Calculated properties

* LaAuSO2 (P21), -3.6% biaxial strain in the (001) plane: DFT (PBEsol) calculated band gap Eg 1.0 eV
* TiSnO4 (I41md): hybrid DFT (HSE06) calculated band gap Eg 3.4 eV
* LaAlSeS (Pm): DFT-LDA calculated band gap Eg 0.7 eV
* SOI2 (P21/m): r2SCAN+D3(BJ)-ATM calculated band gap Eg 1.5 eV
* SiBr3 (R-3), at 2 GPa: GW (G0W0@HSE06) calculated band gap Eg 6.7 eV
* hexagonal TiB2: AM05+SOC calculated band gap Eg 0.0 eV [observed: band gap 0 eV (a metal, no gap)]
* ordered Mg0.5Hg0.5Se (P-4m2), ε_biax = +2.4% in the (001) plane: hybrid DFT (HSE06) calculated band gap Eg 1.5 eV
* YPd2As2 (P-3m1): HISS+SOC calculated band gap Eg 0.0 eV
* Y2ScInN4 (P4/mmm), ε_biax = -1% in the (001) plane: M06-2X (remark: doubtful) calculated band gap Eg 4.1 eV
* Mg4IrCu (I422), at 10 GPa: hybrid DFT (HSE06) calculated band gap Eg 0.0 eV
* CdHg4Zn3S8 (R3m): DFT (r2SCAN) calculated band gap Eg 0.6 eV
* Mg4SSe2Te (R3m): HISS+SOC calculated band gap Eg 2.4 eV
* TaRhNi2 (P4/mmm): hybrid DFT (HSE06) calculated band gap Eg 0.0 eV
* Nb4Au3 (P6/mmm): vdW-DF-cx calculated band gap Eg 0.0 eV
* Lu2SiS (R-3m), keeping the Sc2SiS lattice: DFT-LDA calculated band gap Eg 0.0 eV
* BaNiO3 (P63mc): HISS calculated band gap Eg 3.8 eV
* InNbO3 (R3m): WC calculated band gap Eg 0.5 eV
* MgGeN2 (R3m): r2SCANh calculated band gap Eg 1.3 eV [observed: MgGeN2 (Pna21): band gap 4.28 eV (film, optical transmittance)]
* PbMnF6 (R-3m): hybrid DFT (HSE06) calculated band gap Eg 4.4 eV
* K2NiF4-type Ca2SiO4, (100) plane strained biaxially by +3%, remaining dimensions unchanged: hybrid DFT (HSE06) calculated band gap Eg 6.1 eV
* Sr2Al4Te5Se3 (P1): LC-ωPBE calculated band gap Eg 7.1 eV
* IrSbP (P21/c), ε_biax = +1.5% in the (001) plane: r2SCAN+SOC calculated band gap Eg 1.0 eV
* Cu3Al5 (Pmm2): hybrid DFT (HSE06) calculated band gap Eg 0.0 eV
* ordered AlW0.5Mo0.5 (Fm-3m): hybrid DFT (HSE06) calculated band gap Eg 0.0 eV